{"formula": "Co3PdSi4", "sg": "R3", "case": "+2% biaxial strain in the (10-10) plane", "xc": "DFT-PBE", "remark": "doubtful", "mean in-plane stress σ∥ (positive = tensile) [GPa]": 6.046}
{"formula": "half-Heusler HfNiSi", "case": "at 8 GPa", "xc": "DFT-PBE", "minimum optical phonon frequency ω_min at the Γ point (imaginary modes negative) [cm^-1]": 254.9, "Δn (ne − no)": 0.000}
{"formula": "CsCl-type TiRu", "case": "at 3 GPa", "experimental value": "TiRu (Pm-3m) at ambient pressure: volume 14.42 Å³/atom (diffraction)", "xc": "DFT-PBEsol", "V/N [Å^3/atom]": 14}
{"formula": "hexagonal CdYPd", "sg": "P-62m", "experimental value": "a = 7.56 Å (Guinier powder X-ray diffraction)", "xc": "DFT-PBEsol", "density ρ [g/cm^3]": 8.125, "mean NN distance [Å]": 2.843, "cell parameter a [Å]": 7.514, "c-axis length [Å]": 3.858, "average distance from the Y site to its 11 nearest neighbors [Å]": 3.138}
{"formula": "WC-type NbN", "xc": "PW91", "density of states at the Fermi level [states/eV per atom]": 0.111}
{"formula": "fluorite-type PtAl2", "case": "+2% biaxial strain in the (001) plane", "experimental value": "unstrained PtAl2 (Fm-3m): band gap 0 eV (a metal, no gap)", "xc": "rVV10", "computed band-gap energy [eV]": 0.0}
{"formula": "hexagonal BN", "experimental value": "volume 9.04 Å³/atom (diffraction)", "xc": "DFT (LDA)", "V/N [Å^3/atom]": 9}
{"formula": "trigonal IrCo2", "sg": "P3m1", "case": "-1% biaxial strain in the (0001) plane", "xc": "PET-OMat-S (machine-learned potential)", "strain energy Es [meV atom⁻¹]": 3.536, "mean in-plane stress σ∥ (positive = tensile) [GPa]": -4.632}
{"formula": "MgZn7O8", "sg": "Pm", "case": "-1.6% uniaxial strain along [010]", "xc": "DFT-PBE", "cell parameter a [Å]": 5.717, "lattice parameter b [Å]": 3.233, "c-axis length [Å]": 10.60, "density ρ [g/cm^3]": 5.170, "mean NN distance [Å]": 1.992, "shortest Mg–neighbor distance in the first coordination shell [Å]": 1.975}
{"formula": "monoclinic Al5Co2MnPtNi", "sg": "Pm", "xc": "DFT (LDA)", "electronic density of states near the Fermi level (within about 0.2 eV) [states/eV per atom]": 0.524, "spin polarization near the Fermi level [%]": -8.19, "highest spin moment of any atom [Bohr magnetons]": 1.132}
{"formula": "K2PtC2", "sg": "P-3m1", "case": "+2% biaxial strain in the (0001) plane", "xc": "PET-OMat-S+D3(BJ) (machine-learned potential)", "strain energy Es [meV atom⁻¹]": 3.654, "mean in-plane stress σ∥ (positive = tensile) [GPa]": 1.186}
{"formula": "hexagonal HgCd2S3", "sg": "P63mc", "case": "on the lattice of HgMg2S3", "xc": "HSE06@PBE", "computed band-gap energy [eV]": 1.4}
{"formula": "tetragonal SnSi2Ge3", "sg": "I-4m2", "case": "-3% biaxial strain in the (001) plane", "xc": "GFN1-xTB (tight binding)", "V/N [Å^3/atom]": 24}
{"formula": "Na2HCl", "sg": "R-3m", "xc": "DFT-PBEsol", "cell parameter a [Å]": 3.722, "c-axis length [Å]": 18.30, "density ρ [g/cm^3]": 1.870, "mean NN distance [Å]": 2.588, "shortest H–neighbor distance in the first coordination shell [Å]": 2.538, "longest H bond length in the first coordination shell [Å]": 2.538}
{"formula": "AuSbF4", "sg": "Cmmm", "xc": "r²SCAN+D3(BJ)", "remark": "doubtful", "direction-averaged hole mass mh (harmonic mean) [m0]": 1.127}
{"formula": "monoclinic TaMo3CN", "sg": "Cm", "case": "+2.25% biaxial strain in the (001) plane, other dimensions held", "xc": "DFT (LDA)", "electronic density of states near the Fermi level (within about 0.2 eV) [states/eV per atom]": 0.600}